Compound & Symmetry & System & experimental value & Functional & Remark & Result \\
\hline
YSeF (yttrium fluoroselenide) & P-6m2, hexagonal & - & - & PBEsol & - & incompressibility 100 GPa \\
IrBiO4 & P-1, triclinic & V_Bi (q = 0) center, 36-atom cell, μi = μi(pure element) & - & PBEsol & - & ΔEf 4.5 eV \\
CuSiO3 (copper metasilicate) & Pmma, orthorhombic & - & - & PBEsol & not the ground state & highest spin moment of any atom 0.686 Bohr magnetons \\
Cr9Ru4 & R-3m, rhombohedral & Mn_Ru center (16-fold site), 1 out of 16 & - & PBEsol & - & density of electronic states g(E) within roughly 0.4 eV on either side of the Fermi level 1.102 states/eV per atom; spin polarisation in the vicinity of the Fermi level -1.81 %; total magnetic moment per cell 1.156 Bohr magnetons; highest spin moment of any atom 2.081 Bohr magnetons \\
Sc2As & P4/nmm, tetragonal & - & - & PBEsol & - & atomic volume 19 Å3/atom \\
Pb3Se2Te & P-3m1 & (11-20) surface, 8.8 Å film & - & HSE06 & - & theoretical VBM–CBM gap 1.6 eV \\
Ir4Pt5 & I4/mmm & (100) surface, 4.1 Å film & - & PBEsol & - & surface energy γ 2.6 J m-2 \\
AgCu3Al6 & P3m1, trigonal & Hg_Al center (site 2 of 6), 1 out of 18 & - & r2SCAN & - & unit-cell parameter a 4.185 Å; c lattice constant 10.23 Å; average distance from the dopant site to its 8 nearest neighbors 2.789 Å; change in average atomic volume 1.325 % \\
BaMnIrAs2 & I-4m2, tetragonal & V_Ba (q = 0) center, supercell size: 25 atoms & - & PBEsol & not the ground state & density of electronic states g(E) within roughly 0.4 eV on either side of the Fermi level 0.643 states/eV per atom; spin polarisation in the vicinity of the Fermi level -19.49 %; total magnetic moment per cell 10.83 Bohr magnetons; highest spin moment of any atom 2.485 Bohr magnetons \\
BiSeBr (bismuth selenobromide) & P3m1, trigonal & freestanding sheet, 2 monolayers & - & LDA & doubtful & conduction band minimum below the vacuum level 4.7 eV \\
L12 Fe3Ga & - & - & - & PBEsol & - & magnetic moment 1.7 μB/atom \\
ordered Sn0.25Si0.25Ge0.5 & P-4m2, tetragonal & Bi_Ge center (next to 4 Si), 1 out of 16 & - & r2SCAN+SOC & - & energy of substitution 1.3 eV \\
ordered HgS0.25Te0.75 & P-4m2, tetragonal & Ag_Hg center (next to 4 Te), 1 out of 16 & - & Hartree-Fock & doubtful & total magnetic moment per cell 1 Bohr magnetons \\
VIr5 & Amm2, orthorhombic & - & - & SevenNet-0 (machine-learned potential) & - & atomic volume 14 Å3/atom \\
Mg5Zr2Ta2 & Immm & - & - & r2SCAN & - & density of electronic states g(E) within roughly 0.4 eV on either side of the Fermi level 0.623 states/eV per atom; arithmetic mean of the Voigt and Reuss shear moduli 43.79 GPa; VRH Young's modulus 107.9 GPa; mixing energy relative to Mg5Zr4 and Mg5Ta4 in the I4/mmm structure 28.93 meV atom⁻¹; polycrystalline Poisson's ratio ν (Hill average) 0.232; longitudinal wave speed cL in a polycrystal 4.670 km/s \\
Ni (nickel) & Fm-3m, cubic & - & saturation moment per atom = 0.6 μB (bulk) & WC & - & magnetic moment 0.6 μB/atom \\
Hf3SiC & Cmcm & neutral C vacancy, 30-atom cell, from the pure elements & - & HSE06 & doubtful: it includes the strain energy of another functional's geometry & ΔEf 2.5 eV \\
Nb6VPt & I4/mmm & (100) surface, 11.4 Å film & - & r2SCAN+SOC & doubtful: it includes the strain energy of another functional's geometry & surface energy γ 2.3 J m-2 \\
ScHf2Zn9 & C2/m, monoclinic & - & - & r2SCAN+SOC & - & density of electronic states g(E) within roughly 0.4 eV on either side of the Fermi level 0.577 states/eV per atom \\
Sc3BSn & Pm-3m, cubic & - & a = 4.571 Å (diffraction) & r2SCAN & - & unit-cell parameter a 4.647 Å \\
ScAuZnAl & F-43m & (110) surface, 11.4 Å film & - & PET-MAD-S 1.6 (machine-learned potential) & - & surface energy γ 1.1 J m-2 \\
V3Mo2Ru & Cmmm, orthorhombic & (010) face, film 12.8 angstroms in thickness & - & r2SCAN+D3(BJ)-ATM & - & surface energy γ 3.2 J m-2 \\
Ba2MgS2I2 & I4/mmm & (100) surface, 7.4 Å film & - & r2SCAN+rVV10+SOC & - & theoretical Eg (direct) 2.423 eV \\
YIrAl4Si2 & P4/mmm, tetragonal & Zn_Al center, 1 out of 16 & - & r2SCAN & - & unit-cell parameter a 4.150 Å; c lattice constant 8.193 Å; average distance from the dopant site to its 9 nearest neighbors 2.751 Å; change in average atomic volume -0.143 % \\